Simulation summary

r²SCAN+rVV10 predicts that hexagonal K₃Bi(0001) with a monoclinic Te₂O₅(001) overlayer has a work of separation of 1.30 J/m² and a shortest distance across of 2.48 Å.
r²SCAN+rVV10 with HSE06 band edges predicts that cubic TiN(100)/tetragonal LiOH(001) (remark: this method failed a lab check: a barrier's change between two metals on one substrate) has an electron barrier of 1.81 eV and a hole barrier of 4.38 eV.
r²SCAN+rVV10 predicts that Fm-3m Pt(110) on P4/nmm WO3(001), fit 2 has a shortest distance across of 1.95 Å and an interface dipole of -1.02 eV.
r2SCAN predicts that LiHf₃Re₂ [No. 227] has a volume of 17.6 Å³/atom.
HSE06+SOC predicts that a ZnS₀.₂₅Te₀.₇₅/MgS heterostructure grown on Zn₀.₉₃₇₅Cd₀.₀₆₂₅Se(110) has an electron barrier from the first layer into the second of -0.00291 eV, a hole barrier from the first layer into the second of 2.56 eV, a calculated first layer's gap of 1.93 eV and a calculated second layer's gap of 4.48 eV.
r²SCAN+rVV10 with HSE06 band edges predicts that orthorhombic AuSn₄(110)/cubic NaBr(100), lattice match 2 (remark: this method failed a lab check: a barrier's change between two metals on one substrate) has an electron barrier of 2.38 eV and a hole barrier of 2.96 eV.
r2SCAN gives Re₂₀Zn₃Al₇ [No. 65] an energy of formation of -0.18 eV/atom.
HSE06 with r²SCAN's spin-orbit shift predicts that a bilayer with MoTe₂ on top of PdS₂ has a calculated lower sheet's gap of 2.21 eV and a calculated upper sheet's gap of 1.37 eV.
r²SCAN+rVV10 gives a bilayer with BiBrTe on top of MoSi₂N₄ a binding energy of 14.6 meV/Å², a spacing of 3.55 Å and an interface dipole of 0.115 eV.
r²SCAN with HSE06 band edges gives the NiGa/CdSe(0001) interface (remark: this method failed a lab check: a barrier's change between two contacts on one III–V crystal; this method failed a lab check: a barrier's change between two nitrides or other such compounds on Si or Ge) an electron barrier of -0.0412 eV and a hole barrier of 1.46 eV.
r²SCAN+rVV10 with HSE06 band edges gives the TiO₂(112) [I4₁/amd]/orthorhombic V₂MoO₈(010) interface a valence offset (film less substrate) of -0.512 eV and a conduction offset (film less substrate) of 1.13 eV.
r²SCAN+rVV10 predicts that cubic BAs(110) with an orthorhombic Co₂Si(101) overlayer (remark: this method failed a lab check: work of separation) has a work of separation of 2.79 J/m².
r²SCAN+rVV10 predicts that F-43m GaSb(110) on R3m GeTe(11-20) has a work of separation of 0.881 J/m², a shortest distance across of 2.72 Å and an interface dipole of -0.193 eV.
r2SCAN predicts that a film of AlHf on a-SiO₂ (remark: a learned potential made the glass) has an effective work function of 3.93 eV, a work function of the parted electrode of 3.86 eV and a unrelaxed work of separation of 1.69 J/m².
r2SCAN gives HfTa3Ni3Al5 [Cm] an energy of formation of -0.53 eV/atom.
r²SCAN+rVV10 predicts that rhombohedral LiCoO₂(0001) with a fcc Ag(111) overlayer has a shortest distance across of 2.81 Å and an interface dipole of 2.32 eV.
HSE06 with r²SCAN's spin-orbit shift gives a bilayer with MgAl₂S₄ on top of MoO₃ (remark: unreliable, as it has next to no gap) a calculated lower sheet's gap of 3.04 eV and a calculated upper sheet's gap of 3.02 eV.
r2SCAN gives TiVWB₆ [No. 187] a largest atomic moment of 0.66 μB, a magnetisation of 0.00 T, a size of the spin polarisation at Fermi level of 0.00 % and a lead of parallel spins over the best other order of -10 meV per magnetic atom.
r²SCAN+rVV10 predicts that tetragonal K₂PdCl₄(111) with a fcc Al(100) overlayer has a shortest distance across of 2.18 Å and an interface dipole of -0.447 eV.
r²SCAN+rVV10 predicts that B20 PdGa(111) with a cubic Ir(111) overlayer has a work of separation of 3.36 J/m², a shortest distance across of 2.60 Å and a contact potential of 0.864 eV.
a learned potential, on a structure that the potential relaxed and DFT didn't gives Ta₃Ni₂B [No. 193] a volume by a learned potential, on a structure that it relaxed and DFT didn't of 14.25 Å³ per atom, a formation energy by a learned potential, on a structure that it relaxed and DFT didn't of -0.047 eV per atom and an energy above rivals by a learned potential, on a structure that it relaxed and DFT didn't of 418 meV per atom.
r²SCAN+rVV10 with HSE06 band edges gives the tetragonal ZnF₂(101)/monoclinic Nb₂O₅(100) interface a valence offset (film less substrate) of -0.998 eV and a conduction offset (film less substrate) of 1.05 eV.
r²SCAN+rVV10 predicts that rock-salt MgO(100) with a cubic SrMg(100) overlayer (remark: this method failed a lab check: work of separation) has a work of separation of 0.781 J/m².
r2SCAN gives Cd₉O₂S₇ [No. 115] a volume of 22.9 Å³/atom.
r2SCAN predicts that DyNi2Si [R-3m] has a mass that the first step takes up as Al of 4.9 %.
r²SCAN+rVV10 gives palmierite-type Ba₃V₂O₈(0001) with a fcc Cu(111) overlayer a shortest distance across of 3.11 Å and an interface dipole of 1.45 eV.
r²SCAN+rVV10 predicts that B1 gadolinium nitride has a volume of 15.2 Å³/atom. Experiment gives it a volume of 15.62 Å³/atom (diffraction).
r²SCAN+rVV10 with HSE06 band edges predicts that the rhombohedral CuAlO₂(011̄2)/hexagonal CdS(101̄0) interface has a valence offset (film less substrate) of 0.493 eV and a conduction offset (film less substrate) of 1.80 eV.
r²SCAN+rVV10 predicts that P63mc MgTe(10-10) on I4/mmm La2O2Te(101) has a work of separation of 0.702 J/m², a shortest distance across of 1.95 Å and an interface dipole of 3.00 eV.
a dielectric-dependent hybrid+SOC gives a K₀.₅Na₀.₅NbO₃/KTa₀.₂₅Nb₀.₇₅O₃ heterostructure grown on K₀.₅Na₀.₅NbO₃(001) (remark: this method failed a lab check: barrier for electrons) an electron barrier from the first layer into the second of -0.0286 eV.
r²SCAN+rVV10 gives orthorhombic LaCrO₃(001) with a cubic CuCl(110) overlayer a work of separation of 1.23 J/m², a shortest distance across of 1.84 Å and an interface dipole of 0.444 eV.
r²SCAN+rVV10 gives P63mc ZnS(10-10) [4H polytype] on C2221 Y3TaO7(110) a work of separation of 0.990 J/m², a shortest distance across of 1.94 Å and an interface dipole of 1.15 eV.